Calculated properties

Within optB88-vdW, trigonal AlAuTe2 (space group P-3m1, no. 164) is found to have a volume per atom of 25.7 Å³/atom.

trigonal Al2As3In (space group P3m1, no. 156) was studied in GW (G0W0@PBE), where its calculated minimum vertical band gap equals 1.341 eV.

Ti2Pt2SiGe (space group P-4m2) (-0.8% biaxial strain in the (001) plane) was studied in GGA-PBE, where its unit-cell edge length a equals 4.166 angstrom, its c equals 12.01 angstrom, its D_calc equals 9.343 g cm⁻³, its avg. NN distance r_NN equals 2.558 angstrom, its smallest first-neighbour distance of platinum equals 2.536 angstrom and its maximum first-shell bond length around platinum equals 2.600 angstrom.

Within GGA-PBEsol, 6H-carborundum (started as P63mc (form 2)) is found to have an energy relative to the P63mc (form 1) phase of 0.20 meV per atom.

monoclinic ordered MoS1.5Se0.25Te0.25 (space group Pm, no. 6) (+2.25% shear strain between [010] and [001]) was studied in PBE+D3(BJ), where its hole conductivity effective mass (directional harmonic mean) equals 0.879 m₀, its energy difference ΔE with respect to the unstrained lattice equals 0.615 meV per atom and its shearing stress (τ) equals 0.472 GPa.

orthorhombic ordered Si0.25Sn0.5Ge0.25O2 (space group Cmm2, no. 35) was studied in GGA-PBE, where its hole conductivity effective mass (directional harmonic mean) equals 1.562 m₀.

body-centered cubic strontium (-0.8% biaxial strain in the (001) plane) was studied in PET-MAD-S 1.6 (machine-learned potential), where its volume per atom equals 55.7 Å³/atom. Experimentally, unstrained Sr (Fm-3m) has a volume of 56.32 Å³/atom (diffraction).

Within HSE06 hybrid DFT, rhombohedral Bi2FeO6Sc (space group R3, no. 146) (+2% biaxial strain in the (0001) plane, other dimensions held) is found to have a magnetic moment of 0.50 Bohr magnetons per atom.

L12 Al3Li was studied in CHGNet 0.3.0 (machine-learned potential), where its volume per atom equals 16.3 Å³/atom.

A sheet of InAsS4 was studied in GGA-PBE, where its unit-cell edge length a equals 3.550 angstrom, its b-axis lattice constant equals 6.296 angstrom, its avg. NN distance r_NN equals 2.457 angstrom, its out-of-plane distance between the outermost atoms equals 2.901 angstrom, its smallest first-neighbour distance of arsenic equals 2.399 angstrom and its maximum first-shell bond length around arsenic equals 2.472 angstrom.

Fe2CoNi (space group P3m1) was studied in GGA-PBEsol, where its E_form equals 0.09 eV per atom.

trigonal Al2O9Sc3Y (space group P3m1, no. 156) was studied in GGA-PBEsol, where its calculated minimum vertical band gap equals 3.148 eV.

Within GGA-PBEsol, trigonal HfMo3N6W2 (space group P-3m1, no. 164) (+2.25% biaxial strain in the (11-20) plane) is found to have a DOS within ~0.4 eV of E_F of 0.424 states/eV per atom, an energy difference ΔE with respect to the unstrained lattice of 23.17 meV per atom and a ⟨σ_∥⟩ (tension positive) of 15.96 GPa.

β-quartz germanium oxide was studied in MACE-MPA-0 (machine-learned potential), where its E − E(C2/c) equals 32.59 meV per atom.

Within DFT-LDA, trigonal Co2Fe3Pt (space group P-3m1, no. 164) is found to have a DOS within ~0.2 eV of E_F of 1.173 states/eV per atom, a spin polarization near the Fermi level of -39.64 % and a largest single-site spin moment (m_max) of 2.502 μB.

orthorhombic ordered Sn0.5Si0.5O2 (space group Cmmm, no. 65) (+1.5% biaxial strain in the (010) plane, other dimensions held) was studied in DFT-LDA, where its calculated band gap equals 1.68 eV.